First-principles data

hexagonal indium nitride, under biaxial strain of -1.5% in the (0001) plane by DFT (PBE) → volume 16 Å3/atom [experiment: unstrained InN (P63mc): volume 15.39 Å³/atom (diffraction)]
trigonal B<sub>3</sub>As<sub>2</sub>Sb in No. 156, -2.4% [0001] uniaxial strain by DFT (PBE) → volume 15 Å3/atom
ZrNbTi2O8 in C222 by DFT (PBE) → volume 13 Å3/atom
triclinic CuH<sub>4</sub>CoO<sub>4</sub> in No. 2, -0.8% [100] uniaxial strain by rVV10 → volume 8 Å3/atom